Relaxed structures from a DFT study of Ir on Mo's site in MoS2 (R3m)

They can include metastable forms and reference structures, such as a clean host or a free molecule. Learned potentials proposed many of the starting structures, and made any amorphous part.

A periodic cell (IrMo15S32, atomic moments summing to 0.8 μB), relaxed in r2SCAN+rVV10 with forces of up to 0.16 eV/Å left:
48
Lattice="6.3508 -3.6667 -6.1949 0 7.3333 -6.1949 6.3508 3.6667 6.1949" pbc="T T T"
S 4.777 0.925 -7.758
S 3.231 3.64 -7.72
S 6.399 3.648 -7.724
S 1.704 6.344 -7.725
S 4.819 6.386 -7.725
S 7.951 6.408 -7.744
Mo 7.917 -0.949 -6.19
Mo 3.212 1.817 -6.173
Mo 6.374 1.807 -6.179
Mo 4.819 4.555 -6.163
Mo 7.976 4.582 -6.171
Mo 11.146 4.612 -6.16
Mo 3.236 7.271 -6.157
Mo 6.376 7.317 -6.168
Mo 1.673 4.546 -6.147
Ir 0.293 7.111 -6.072
S 6.308 -1.936 -4.719
S 11.173 6.485 -4.658
S 4.788 0.896 -4.611
S 7.955 0.879 -4.63
S 3.245 3.619 -4.6
S 6.404 3.638 -4.616
S 9.562 3.668 -4.618
S 4.835 6.386 -4.599
S 7.961 6.413 -4.6
S 1.768 6.308 -4.52
S 12.656 1.847 -1.559
S 9.473 1.857 -1.55
S 11.166 -0.829 -1.481
S 3.169 1.799 -1.526
S 6.338 1.824 -1.533
S 1.608 4.559 -1.534
S 4.779 4.575 -1.53
S 7.94 4.597 -1.531
S 3.223 7.35 -1.522
S 6.379 7.348 -1.513
Mo 9.474 0.061 0.016
Mo 4.759 2.731 0.021
Mo 7.915 2.761 0.021
Mo 11.037 2.78 -0.01
Mo 3.196 5.492 0.019
Mo 6.364 5.506 0.029
S 3.165 1.815 1.572
S 6.34 1.829 1.582
S 9.492 1.862 1.573
S 4.771 4.573 1.573
S 7.946 4.591 1.58
S 6.371 7.333 1.589

A periodic cell (IrMo31S64, atomic moments summing to 0.8 μB), relaxed in r2SCAN+rVV10 with forces of up to 0.18 eV/Å left:
96
Lattice="-12.7017 0 0 -6.3508 -11 0 -6.3508 -3.6667 12.3898" pbc="T T T"
Mo -14.316 -8.258 -0.001
Mo -12.712 -5.485 0.004
Mo -9.516 -5.5 -0.001
Mo -11.055 -2.777 0.023
Mo -7.912 -2.767 0.004
Mo -1.588 -2.719 0.006
Mo -9.492 -0.044 0.013
Mo -6.349 -0.007 0.002
Ir -12.431 -0.231 0.104
S -6.414 -9.265 1.447
S -15.912 -9.174 1.549
S -4.78 -6.439 1.541
S -1.554 -0.842 1.51
S -12.733 -9.162 1.555
S -9.58 -9.13 1.551
S -14.305 -6.416 1.551
S -11.131 -6.399 1.554
S -7.941 -6.427 1.559
S -12.706 -3.655 1.562
S -9.482 -3.704 1.571
S -6.328 -3.681 1.554
S -3.168 -3.651 1.553
S -7.895 -0.935 1.567
S -4.765 -0.909 1.57
S -10.949 -1.017 1.655
S -19.055 -10.995 4.641
S -15.877 -10.993 4.645
S -12.706 -10.994 4.643
S -9.531 -10.995 4.642
S -17.473 -8.246 4.638
S -14.295 -8.245 4.641
S -11.12 -8.244 4.641
S -7.943 -8.246 4.641
S -15.884 -5.493 4.64
S -12.706 -5.494 4.64
S -9.531 -5.495 4.642
S -6.356 -5.494 4.642
S -14.295 -2.742 4.639
S -11.118 -2.748 4.644
S -7.943 -2.743 4.642
S -4.769 -2.744 4.642
Mo -19.058 -12.829 6.194
Mo -15.882 -12.828 6.196
Mo -12.706 -12.828 6.197
Mo -9.533 -12.828 6.195
Mo -17.469 -10.078 6.195
Mo -14.293 -10.076 6.198
Mo -11.119 -10.077 6.195
Mo -7.943 -10.079 6.195
Mo -15.884 -7.328 6.192
Mo -12.709 -7.327 6.194
Mo -9.532 -7.327 6.194
Mo -6.357 -7.328 6.194
Mo -14.296 -4.578 6.193
Mo -11.12 -4.579 6.197
Mo -7.945 -4.576 6.195
Mo -4.771 -4.578 6.195
S -19.057 -10.996 7.749
S -9.53 -10.996 7.75
S -17.47 -8.244 7.748
S -14.296 -8.242 7.749
S -11.119 -8.244 7.75
S -7.943 -8.246 7.749
S -15.882 -5.495 7.748
S -12.709 -5.495 7.749
S -6.358 -5.495 7.75
S -14.295 -2.746 7.748
S -15.882 -10.994 7.751
S -12.705 -10.995 7.752
S -9.529 -5.495 7.752
S -11.12 -2.745 7.75
S -7.946 -2.744 7.751
S -4.77 -2.744 7.751
S -22.256 -12.855 10.838
S -19.086 -12.831 10.835
S -15.947 -12.802 10.816
S -12.767 -12.807 10.805
S -20.652 -10.08 10.839
S -17.486 -10.062 10.836
S -14.302 -10.067 10.805
S -11.123 -10.092 10.829
S -15.849 -7.351 10.837
S -12.682 -7.338 10.834
S -9.511 -7.309 10.837
S -17.37 -4.647 10.834
S -14.261 -4.601 10.837
S -11.122 -4.578 10.817
S -19.049 -7.309 10.85
S -7.909 -4.486 10.886
Mo -15.957 -14.594 12.383
Mo -17.509 -11.895 12.387
Mo -14.39 -11.877 12.359
Mo -11.152 -11.93 12.37
Mo -12.71 -9.176 12.38
Mo -9.531 -9.164 12.388
Mo -11.103 -6.404 12.388

A periodic cell (IrMo15S32, atomic moments summing to 0.9 μB), relaxed in r2SCAN+rVV10 with forces of up to 0.17 eV/Å left:
48
Lattice="6.3508 -3.6667 -6.1949 0 7.3333 -6.1949 6.3508 3.6667 6.1949" pbc="T T T"
S 3.196 3.647 -7.753
S 1.696 6.35 -7.803
S 4.788 6.4 -7.76
S 6.362 3.653 -7.747
Mo 7.932 -0.898 -6.193
Mo 3.185 1.829 -6.199
Mo 6.342 1.814 -6.198
Mo 9.503 1.842 -6.198
Mo 1.62 4.555 -6.198
Mo 4.781 4.571 -6.198
Mo 7.944 4.591 -6.198
Mo 11.088 4.567 -6.194
Ir 0.236 7.223 -6.196
Mo 3.214 7.308 -6.199
Mo 6.35 7.318 -6.199
S 6.306 -1.92 -4.718
S 11.183 6.495 -4.722
S 4.757 0.913 -4.623
S 7.924 0.912 -4.634
S 3.195 3.647 -4.643
S 6.362 3.653 -4.647
S 9.518 3.674 -4.633
S 1.701 6.347 -4.59
S 4.788 6.401 -4.636
S 7.937 6.418 -4.625
S 7.933 -0.916 -1.579
S 3.155 1.83 -1.551
S 6.321 1.833 -1.556
S 9.462 1.866 -1.568
S 1.573 4.575 -1.562
S 7.92 4.6 -1.556
S 11.105 4.584 -1.58
S 3.17 7.343 -1.565
S 6.343 7.343 -1.551
S 11.183 -0.839 -1.473
S 12.659 1.748 -1.479
S 4.745 4.587 -1.55
Mo 9.446 0.069 -0.006
Mo 4.742 2.746 -0.003
Mo 7.898 2.766 -0.003
Mo 11.007 2.789 -0.006
Mo 6.336 5.508 -0.003
S 4.744 4.587 1.544
S 3.16 1.828 1.55
S 6.322 1.831 1.551
S 9.466 1.863 1.557
S 7.922 4.6 1.552
S 6.345 7.34 1.551

A periodic cell (IrMo15S32, charge +2, net moment 1 μB), relaxed in HSE06:
48
Lattice="6.3508 -3.6667 -6.1949 0 7.3333 -6.1949 6.3508 3.6667 6.1949" pbc="T T T"
S 6.352 -1.75 -7.751
S 4.759 0.943 -7.735
S 7.944 0.943 -7.735
S 3.183 3.659 -7.747
S 6.351 3.681 -7.731
S 4.755 6.415 -7.74
S 7.948 6.416 -7.74
Ir 6.353 -3.498 -6.2
Mo 4.771 -0.882 -6.2
Mo 7.934 -0.882 -6.201
Mo 6.353 1.85 -6.196
Mo 4.756 4.588 -6.197
Mo 7.949 4.588 -6.197
Mo 3.177 7.322 -6.199
Mo 6.352 7.328 -6.199
Mo 9.528 7.322 -6.2
S 4.759 0.939 -4.66
S 7.946 0.939 -4.66
S 6.352 3.681 -4.66
S 1.525 6.419 -4.713
S 4.755 6.416 -4.656
S 7.949 6.416 -4.656
S 11.179 6.419 -4.713
S 6.352 -1.751 -4.65
S 3.182 3.66 -4.647
S 9.523 3.66 -4.648
S 3.169 7.326 -1.553
S 3.168 1.827 -1.541
S 6.352 1.827 -1.541
S 9.535 1.828 -1.541
S 4.761 4.565 -1.543
S 7.943 4.565 -1.542
S 6.352 7.29 -1.542
S 4.826 10.085 -1.491
S 7.878 10.084 -1.491
Mo 4.76 2.737 -0.006
Mo 7.945 2.737 -0.005
Mo 3.183 5.5 -0.003
Mo 6.353 5.467 -0.004
Mo 9.522 5.5 -0.002
Mo 4.758 8.18 -0.005
Mo 7.947 8.18 -0.004
S 3.17 1.828 1.532
S 6.352 1.826 1.531
S 9.535 1.828 1.533
S 4.761 4.563 1.535
S 7.943 4.563 1.535
S 6.352 7.29 1.535

A periodic cell (IrMo15S32, charge +1), relaxed in HSE06:
48
Lattice="6.3508 -3.6667 -6.1949 0 7.3333 -6.1949 6.3508 3.6667 6.1949" pbc="T T T"
S 6.352 -1.691 -7.774
S 4.758 0.96 -7.736
S 7.945 0.959 -7.737
S 6.351 3.695 -7.726
S 4.74 6.417 -7.736
S 7.963 6.418 -7.737
Ir 6.352 -3.389 -6.199
Mo 4.777 -0.863 -6.202
Mo 7.929 -0.864 -6.203
Mo 3.176 1.842 -6.198
Mo 6.353 1.862 -6.198
Mo 4.743 4.594 -6.197
Mo 7.962 4.594 -6.198
Mo 3.158 7.315 -6.198
Mo 6.352 7.322 -6.199
Mo 9.547 7.315 -6.198
S 4.759 0.955 -4.661
S 7.946 0.954 -4.662
S 6.353 3.694 -4.666
S 1.465 6.414 -4.741
S 4.741 6.417 -4.658
S 7.963 6.417 -4.659
S 11.239 6.414 -4.741
S 6.353 -1.687 -4.629
S 3.172 3.66 -4.642
S 9.533 3.661 -4.644
S 6.352 7.24 -1.55
S 3.179 7.327 -1.559
S 9.524 7.327 -1.557
S 3.158 1.818 -1.54
S 6.352 1.819 -1.538
S 9.546 1.819 -1.539
S 4.753 4.55 -1.539
S 7.951 4.55 -1.538
S 4.886 10.081 -1.46
S 7.818 10.08 -1.46
Mo 4.752 2.724 -0.005
Mo 7.953 2.723 -0.005
Mo 6.353 5.439 -0.001
Mo 3.179 5.509 -0.004
Mo 4.795 8.129 -0.005
Mo 7.91 8.128 -0.004
S 3.158 1.821 1.531
S 6.352 1.817 1.528
S 9.547 1.82 1.532
S 4.75 4.546 1.533
S 7.954 4.546 1.534
S 6.351 7.242 1.543

A periodic cell (IrMo15S32, net moment 1 μB), relaxed in HSE06 with forces of up to 0.15 eV/Å left:
48
Lattice="6.3508 -3.6667 -6.1949 0 7.3333 -6.1949 6.3508 3.6667 6.1949" pbc="T T T"
S 6.358 -1.69 -7.761
S 4.776 6.401 -7.752
S 4.759 0.954 -7.733
S 7.95 0.957 -7.74
S 6.357 3.682 -7.726
S 7.962 6.406 -7.738
Ir 6.255 -3.404 -6.198
Mo 4.765 -0.865 -6.196
Mo 7.949 -0.849 -6.199
Mo 3.181 1.848 -6.197
Mo 6.36 1.851 -6.198
Mo 4.757 4.588 -6.197
Mo 7.964 4.585 -6.198
Mo 3.24 7.308 -6.196
Mo 6.368 7.309 -6.197
Mo 9.53 7.305 -6.196
S 1.452 6.467 -4.772
S 4.758 0.954 -4.661
S 7.951 0.955 -4.657
S 6.358 3.68 -4.667
S 7.962 6.404 -4.655
S 11.202 6.398 -4.73
S 6.361 -1.69 -4.634
S 3.171 3.672 -4.648
S 9.531 3.652 -4.642
S 4.778 6.398 -4.641
S 3.176 7.317 -1.562
S 9.524 7.337 -1.555
S 3.167 1.831 -1.529
S 6.361 1.814 -1.533
S 9.542 1.817 -1.534
S 4.761 4.551 -1.535
S 7.957 4.555 -1.535
S 6.357 7.257 -1.546
S 4.848 10.067 -1.473
S 7.806 10.136 -1.43
Mo 4.77 2.725 -0.001
Mo 7.955 2.727 -0.002
Mo 6.361 5.449 -0.002
Mo 3.178 5.505 -0.004
Mo 4.783 8.122 -0.007
Mo 7.914 8.152 -0.006
S 3.167 1.832 1.528
S 6.363 1.811 1.53
S 9.541 1.817 1.534
S 4.761 4.551 1.533
S 7.958 4.554 1.533
S 6.357 7.26 1.536

A periodic cell (IrMo15S32, charge -1), relaxed in HSE06 with forces of up to 0.16 eV/Å left:
48
Lattice="6.3508 -3.6667 -6.1949 0 7.3333 -6.1949 6.3508 3.6667 6.1949" pbc="T T T"
S 1.845 6.293 -7.924
S 4.886 6.38 -7.791
S 3.202 3.645 -7.736
S 6.387 3.648 -7.739
S 9.554 3.715 -7.669
S 7.98 6.418 -7.695
S 11.229 6.558 -7.463
Mo 3.299 7.278 -6.284
Mo 3.191 1.837 -6.198
Mo 6.35 1.817 -6.205
Mo 9.521 1.832 -6.182
Mo 1.647 4.622 -6.219
Mo 4.805 4.572 -6.216
Mo 7.926 4.577 -6.162
Mo 11.073 4.649 -6.065
Mo 9.445 7.383 -6.081
S 6.278 -1.969 -4.819
S 7.926 0.873 -4.673
S 6.342 3.637 -4.654
S 3.205 3.675 -4.679
S 1.708 6.425 -4.734
S 4.803 6.401 -4.674
S 4.767 0.917 -4.647
S 9.479 3.631 -4.616
S 7.865 6.41 -4.606
S 10.867 6.344 -4.436
S 3.208 1.859 -1.572
S 12.67 1.882 -1.591
S 1.598 4.607 -1.554
S 11.102 4.591 -1.564
S 9.469 1.827 -1.503
S 6.357 1.852 -1.541
S 4.773 4.628 -1.528
S 7.917 4.618 -1.518
S 6.302 7.418 -1.48
Ir 0.543 0.078 -0.249
Mo 1.567 2.759 -0.051
Mo 6.359 0.002 -0.008
Mo 4.772 2.774 -0.019
Mo 7.907 2.778 0.019
Mo 11.014 2.796 -0.014
Mo 6.344 5.55 0.022
S 3.175 1.812 1.467
S 6.32 1.845 1.536
S 4.764 4.593 1.542
S 7.932 4.624 1.548
S 9.491 1.894 1.568
S 6.378 7.402 1.564

A periodic cell (IrMo15S32, charge -2, net moment 1 μB), relaxed in HSE06 with forces of up to 0.24 eV/Å left:
48
Lattice="6.3508 -3.6667 -6.1949 0 7.3333 -6.1949 6.3508 3.6667 6.1949" pbc="T T T"
S 6.341 -1.587 -7.88
S 4.755 0.962 -7.753
S 7.957 1.027 -7.779
S 4.823 6.398 -7.765
S 6.371 3.692 -7.734
S 9.542 3.704 -7.691
S 7.992 6.415 -7.681
S 11.32 6.506 -7.428
Mo 7.928 -0.791 -6.272
Mo 3.223 7.276 -6.262
Mo 4.749 -0.838 -6.219
Mo 3.198 1.842 -6.198
Mo 9.515 1.849 -6.187
Mo 6.356 1.862 -6.21
Mo 4.77 4.581 -6.208
Mo 7.933 4.581 -6.16
Mo 6.351 7.32 -6.189
Mo 11.092 4.527 -6.083
Mo 9.512 7.302 -6.068
S 6.354 -1.771 -4.77
S 1.515 6.384 -4.828
S 4.776 0.947 -4.659
S 7.933 0.943 -4.668
S 6.332 3.669 -4.653
S 4.744 6.41 -4.669
S 9.48 3.62 -4.602
S 3.204 3.654 -4.644
S 7.883 6.399 -4.606
S 10.94 6.292 -4.453
S 3.193 1.852 -1.566
S 9.558 7.296 -1.573
S 8.045 9.974 -1.628
S 6.369 1.825 -1.526
S 9.54 1.78 -1.486
S 4.762 4.588 -1.524
S 7.937 4.565 -1.51
S 6.301 7.319 -1.498
Ir 0.496 0.376 -0.256
Mo 4.764 2.743 -0.013
Mo 7.944 2.73 0.022
Mo 6.344 5.48 0.021
Mo 7.983 8.118 -0.028
S 3.141 1.823 1.467
S 6.332 1.825 1.537
S 4.748 4.558 1.54
S 7.951 4.572 1.543
S 9.562 1.852 1.562
S 6.384 7.307 1.555

A periodic cell (IrMo15S32, charge -3), relaxed in HSE06 with forces of up to 0.14 eV/Å left:
48
Lattice="6.3508 -3.6667 -6.1949 0 7.3333 -6.1949 6.3508 3.6667 6.1949" pbc="T T T"
S 6.302 -1.617 -7.848
S 4.755 0.974 -7.773
S 7.953 1.014 -7.775
S 3.222 3.631 -7.772
S 4.849 6.384 -7.776
S 6.386 3.686 -7.728
S 9.553 3.713 -7.674
S 7.998 6.416 -7.676
S 11.35 6.546 -7.385
Mo 7.913 -0.805 -6.271
Mo 3.259 7.258 -6.27
Mo 6.351 1.849 -6.209
Mo 3.215 1.857 -6.202
Mo 9.506 1.85 -6.18
Mo 4.779 4.579 -6.208
Mo 7.942 4.586 -6.15
Mo 6.354 7.31 -6.186
Mo 11.107 4.539 -6.074
Mo 9.485 7.356 -6.072
S 6.29 -1.83 -4.828
S 1.551 6.364 -4.831
S 7.922 0.923 -4.666
S 6.34 3.66 -4.653
S 4.761 6.399 -4.661
S 4.773 0.951 -4.646
S 9.491 3.63 -4.598
S 3.213 3.657 -4.647
S 7.895 6.406 -4.598
S 10.965 6.331 -4.463
S 8.098 9.933 -1.657
S 3.186 1.845 -1.563
S 6.353 1.82 -1.522
S 9.493 1.793 -1.494
S 4.75 4.59 -1.518
S 7.935 4.582 -1.506
S 6.298 7.327 -1.494
Ir 0.587 0.338 -0.272
Mo 4.754 2.745 -0.011
Mo 7.92 2.741 0.022
Mo 11.011 2.867 -0.032
Mo 6.332 5.486 0.023
Mo 7.991 8.105 -0.032
S 3.133 1.811 1.462
S 6.318 1.823 1.538
S 4.74 4.559 1.543
S 7.953 4.59 1.537
S 9.523 1.877 1.56
S 6.388 7.311 1.557

A periodic cell (IrMo15S32, charge +3), relaxed in HSE06:
48
Lattice="6.3508 -3.6667 -6.1949 0 7.3333 -6.1949 6.3508 3.6667 6.1949" pbc="T T T"
Ir 6.353 3.667 -12.374
S 6.352 -1.837 -7.695
S 4.76 0.923 -7.712
S 7.942 0.923 -7.712
S 3.177 3.665 -7.711
S 6.35 3.666 -7.71
S 9.524 3.664 -7.713
S 1.59 6.423 -7.699
S 4.774 6.413 -7.722
S 7.927 6.412 -7.724
S 11.115 6.423 -7.7
Mo 4.763 -0.903 -6.178
Mo 7.943 -0.904 -6.178
Mo 3.169 1.83 -6.176
Mo 6.352 1.833 -6.173
Mo 9.535 1.83 -6.177
Mo 1.599 4.583 -6.177
Mo 4.766 4.584 -6.174
Mo 7.938 4.583 -6.176
Mo 11.104 4.582 -6.179
Mo 3.198 7.324 -6.179
Mo 6.352 7.341 -6.179
Mo 9.506 7.323 -6.181
S 6.353 -1.841 -4.662
S 1.587 6.426 -4.659
S 11.115 6.424 -4.66
S 4.759 0.919 -4.638
S 7.946 0.919 -4.638
S 3.175 3.665 -4.639
S 6.352 3.667 -4.635
S 9.528 3.665 -4.64
S 4.774 6.416 -4.632
S 7.93 6.415 -4.633
S 3.18 1.835 -1.524
S 6.352 1.839 -1.529
S 9.524 1.836 -1.524
S 4.767 4.582 -1.524
S 7.937 4.583 -1.523
S 6.352 7.333 -1.522
Mo 4.769 2.748 0.014
Mo 7.937 2.748 0.014
Mo 6.353 5.5 0.014
S 3.184 1.836 1.555
S 6.352 1.839 1.556
S 9.522 1.834 1.555
S 4.771 4.581 1.554
S 7.933 4.58 1.554
S 6.351 7.329 1.556

A periodic cell (IrMo15S32, charge -1, net moment 2 μB), relaxed in HSE06:
48
Lattice="6.3508 -3.6667 -6.1949 0 7.3333 -6.1949 6.3508 3.6667 6.1949" pbc="T T T"
S 6.345 -1.651 -7.856
S 1.746 6.318 -7.865
S 4.754 0.953 -7.752
S 7.959 0.997 -7.767
S 3.201 3.643 -7.751
S 4.839 6.399 -7.772
S 6.376 3.68 -7.734
S 9.543 3.704 -7.679
S 7.982 6.412 -7.683
S 11.255 6.499 -7.469
Mo 4.741 -0.85 -6.218
Mo 3.188 1.841 -6.199
Mo 6.355 1.847 -6.209
Mo 9.524 1.837 -6.183
Mo 1.634 4.536 -6.22
Mo 4.78 4.582 -6.209
Mo 7.929 4.579 -6.154
Mo 6.354 7.327 -6.191
Mo 11.073 4.563 -6.066
Mo 9.486 7.315 -6.07
S 6.338 -1.843 -4.792
S 1.574 6.413 -4.791
S 4.773 0.939 -4.662
S 7.931 0.91 -4.673
S 3.2 3.668 -4.664
S 6.331 3.657 -4.65
S 4.753 6.414 -4.672
S 9.474 3.615 -4.597
S 7.874 6.4 -4.599
S 10.907 6.295 -4.426
S 3.211 1.86 -1.577
S 6.376 1.833 -1.53
S 9.527 1.788 -1.488
S 4.774 4.605 -1.526
S 7.931 4.581 -1.514
S 6.307 7.36 -1.485
Ir 0.449 0.249 -0.28
Mo 3.241 -0.035 -0.078
Mo 1.589 2.823 -0.075
Mo 7.943 2.746 0.022
Mo 4.775 2.756 -0.016
Mo 6.348 5.504 0.024
S 3.159 1.824 1.468
S 6.337 1.834 1.538
S 4.761 4.569 1.545
S 7.949 4.589 1.547
S 9.553 1.861 1.564
S 6.39 7.346 1.562

A periodic cell (IrMo15S32, charge +1, net moment 2 μB), relaxed in HSE06 with forces of up to 0.33 eV/Å left:
48
Lattice="6.3508 -3.6667 -6.1949 0 7.3333 -6.1949 6.3508 3.6667 6.1949" pbc="T T T"
S 4.774 6.409 -7.75
S 6.375 -1.765 -7.726
S 4.764 0.933 -7.733
S 7.951 0.946 -7.744
S 3.186 3.667 -7.748
S 6.351 3.669 -7.73
S 7.946 6.407 -7.739
Mo 4.78 -0.887 -6.194
Mo 3.184 1.837 -6.197
Mo 6.36 1.839 -6.197
Mo 4.764 4.586 -6.199
Mo 7.946 4.579 -6.199
Mo 6.365 7.314 -6.197
Mo 9.521 7.304 -6.197
S 1.492 6.475 -4.751
S 6.377 -1.769 -4.665
S 4.763 0.935 -4.659
S 7.952 0.946 -4.65
S 3.184 3.669 -4.651
S 6.352 3.669 -4.665
S 7.946 6.404 -4.655
S 11.125 6.385 -4.689
S 9.515 3.649 -4.649
S 4.775 6.406 -4.645
S 3.16 7.313 -1.556
S 1.494 -0.856 -1.453
S 6.369 1.821 -1.531
S 9.544 1.826 -1.533
S 3.188 1.851 -1.533
S 4.775 4.571 -1.537
S 7.952 4.57 -1.537
S 6.354 7.307 -1.537
S 4.771 10.055 -1.517
Mo 3.24 0.001 -0.002
Ir 12.57 0.134 -0.004
Mo 4.785 2.743 0
Mo 7.957 2.74 -0.001
Mo 1.626 2.813 -0.001
Mo 3.18 5.496 -0.003
Mo 6.364 5.477 -0.003
Mo 4.736 8.178 -0.007
Mo 7.959 8.204 -0.007
S 3.188 1.849 1.533
S 6.37 1.818 1.53
S 9.542 1.824 1.534
S 4.776 4.572 1.536
S 7.953 4.571 1.535
S 6.354 7.311 1.527

A periodic cell (IrMo15S32, net moment 3 μB), relaxed in HSE06:
48
Lattice="6.3508 -3.6667 -6.1949 0 7.3333 -6.1949 6.3508 3.6667 6.1949" pbc="T T T"
S 6.354 -1.82 -7.701
S 4.765 0.931 -7.743
S 7.942 0.931 -7.743
S 3.193 3.662 -7.743
S 6.354 3.663 -7.732
S 9.514 3.662 -7.743
S 1.592 6.423 -7.699
S 4.784 6.408 -7.748
S 7.924 6.408 -7.748
S 11.116 6.423 -7.699
Mo 3.187 1.838 -6.197
Mo 6.355 1.83 -6.198
Mo 9.522 1.838 -6.197
Mo 1.621 4.539 -6.197
Mo 4.771 4.582 -6.198
Mo 7.938 4.582 -6.198
Mo 6.355 7.325 -6.199
S 6.354 -1.821 -4.693
S 4.767 0.931 -4.651
S 7.942 0.931 -4.651
S 3.195 3.663 -4.651
S 6.354 3.664 -4.664
S 9.514 3.663 -4.651
S 1.593 6.423 -4.695
S 11.116 6.423 -4.695
S 4.784 6.408 -4.649
S 7.925 6.407 -4.649
S 3.188 1.845 -1.535
S 6.354 1.834 -1.538
S 9.52 1.844 -1.535
S 4.766 4.588 -1.535
S 7.941 4.588 -1.535
S 6.354 7.333 -1.531
Ir 0.004 0.014 -0.009
Mo 3.246 0.005 -0.003
Mo 9.463 0.005 -0.004
Mo 1.625 2.794 -0.002
Mo 4.775 2.752 -0.002
Mo 7.935 2.752 -0.002
Mo 11.085 2.794 -0.002
Mo 6.355 5.498 -0.001
Mo 4.737 8.206 -0.002
S 3.189 1.843 1.532
S 6.354 1.832 1.532
S 9.52 1.843 1.532
S 4.766 4.587 1.533
S 7.943 4.587 1.533
S 6.354 7.333 1.53

A periodic cell (IrMo15S32, charge +2, net moment 1 μB), relaxed in DD-RSH-CAM:
48
Lattice="6.3508 -3.6667 -6.1949 0 7.3333 -6.1949 6.3508 3.6667 6.1949" pbc="T T T"
S 6.352 -1.748 -7.749
S 4.758 0.943 -7.734
S 7.945 0.943 -7.734
S 3.184 3.659 -7.747
S 6.351 3.681 -7.731
S 4.756 6.415 -7.74
S 7.947 6.415 -7.74
Ir 6.353 -3.501 -6.2
Mo 4.769 -0.881 -6.2
Mo 7.936 -0.882 -6.201
Mo 6.353 1.85 -6.196
Mo 4.756 4.588 -6.197
Mo 7.949 4.588 -6.197
Mo 3.179 7.323 -6.199
Mo 6.352 7.329 -6.199
Mo 9.526 7.323 -6.2
S 6.352 -1.749 -4.652
S 4.758 0.939 -4.66
S 7.947 0.939 -4.661
S 6.352 3.681 -4.66
S 1.528 6.418 -4.713
S 4.756 6.416 -4.656
S 7.948 6.416 -4.656
S 11.177 6.418 -4.713
S 3.183 3.66 -4.647
S 9.522 3.66 -4.648
S 3.169 7.326 -1.553
S 3.169 1.828 -1.542
S 6.352 1.828 -1.542
S 9.534 1.828 -1.541
S 4.761 4.565 -1.543
S 7.942 4.565 -1.542
S 6.352 7.289 -1.541
S 4.823 10.083 -1.491
S 7.88 10.083 -1.491
Mo 4.76 2.737 -0.006
Mo 7.945 2.737 -0.005
Mo 3.185 5.501 -0.003
Mo 6.353 5.467 -0.004
Mo 9.521 5.5 -0.002
Mo 4.758 8.18 -0.005
Mo 7.948 8.18 -0.004
S 3.171 1.829 1.533
S 6.352 1.826 1.531
S 9.534 1.828 1.533
S 4.762 4.563 1.535
S 7.942 4.562 1.535
S 6.352 7.29 1.534

A periodic cell (IrMo15S32, charge +1), relaxed in DD-RSH-CAM:
48
Lattice="6.3508 -3.6667 -6.1949 0 7.3333 -6.1949 6.3508 3.6667 6.1949" pbc="T T T"
S 6.352 -1.69 -7.772
S 4.757 0.96 -7.735
S 7.946 0.96 -7.736
S 6.351 3.695 -7.726
S 4.741 6.417 -7.736
S 7.962 6.417 -7.737
Ir 6.352 -3.393 -6.199
Mo 4.775 -0.864 -6.202
Mo 7.931 -0.864 -6.203
Mo 3.174 1.843 -6.197
Mo 6.353 1.862 -6.198
Mo 4.743 4.593 -6.197
Mo 7.962 4.593 -6.198
Mo 3.159 7.316 -6.198
Mo 6.352 7.323 -6.199
Mo 9.545 7.316 -6.199
S 4.759 0.955 -4.662
S 7.947 0.955 -4.663
S 6.353 3.693 -4.666
S 1.468 6.413 -4.741
S 4.742 6.416 -4.658
S 7.963 6.416 -4.659
S 11.236 6.412 -4.74
S 6.353 -1.685 -4.632
S 3.173 3.66 -4.641
S 9.532 3.661 -4.643
S 3.179 7.327 -1.56
S 9.524 7.327 -1.558
S 3.159 1.818 -1.54
S 6.352 1.82 -1.538
S 9.545 1.819 -1.54
S 7.951 4.55 -1.538
S 4.753 4.55 -1.539
S 6.352 7.241 -1.549
S 4.883 10.079 -1.461
S 7.821 10.078 -1.46
Mo 4.752 2.724 -0.005
Mo 7.953 2.724 -0.005
Mo 6.353 5.44 -0.001
Mo 3.181 5.51 -0.004
Mo 4.794 8.129 -0.005
Mo 7.911 8.128 -0.004
S 3.159 1.821 1.531
S 6.352 1.818 1.528
S 9.546 1.82 1.532
S 4.751 4.546 1.533
S 7.953 4.546 1.534
S 6.351 7.243 1.543

A periodic cell (IrMo15S32, net moment 1 μB), relaxed in DD-RSH-CAM with forces of up to 0.13 eV/Å left:
48
Lattice="6.3508 -3.6667 -6.1949 0 7.3333 -6.1949 6.3508 3.6667 6.1949" pbc="T T T"
S 6.358 -1.689 -7.761
S 4.777 6.4 -7.752
S 4.757 0.953 -7.732
S 7.951 0.957 -7.739
S 6.357 3.68 -7.726
S 7.96 6.406 -7.737
Ir 6.261 -3.408 -6.199
Mo 4.764 -0.867 -6.197
Mo 7.949 -0.85 -6.2
Mo 3.18 1.849 -6.197
Mo 6.36 1.85 -6.198
Mo 4.758 4.587 -6.197
Mo 7.963 4.583 -6.198
Mo 3.24 7.307 -6.196
Mo 6.367 7.311 -6.197
Mo 9.527 7.306 -6.196
S 1.458 6.462 -4.769
S 4.758 0.953 -4.661
S 7.952 0.954 -4.658
S 6.358 3.679 -4.667
S 7.96 6.403 -4.655
S 11.198 6.397 -4.73
S 6.361 -1.687 -4.635
S 3.173 3.672 -4.647
S 9.529 3.652 -4.641
S 4.779 6.397 -4.64
S 3.175 7.318 -1.562
S 9.526 7.337 -1.555
S 3.167 1.832 -1.53
S 6.361 1.815 -1.533
S 9.54 1.817 -1.534
S 4.762 4.552 -1.535
S 7.955 4.556 -1.535
S 6.357 7.26 -1.546
S 4.844 10.066 -1.472
S 7.812 10.13 -1.432
Mo 4.77 2.727 -0.001
Mo 7.954 2.728 -0.002
Mo 3.179 5.506 -0.003
Mo 6.36 5.452 -0.001
Mo 4.779 8.123 -0.006
Mo 7.918 8.151 -0.005
S 3.167 1.833 1.528
S 6.362 1.813 1.53
S 9.54 1.817 1.534
S 4.761 4.552 1.533
S 7.957 4.555 1.534
S 6.356 7.263 1.536
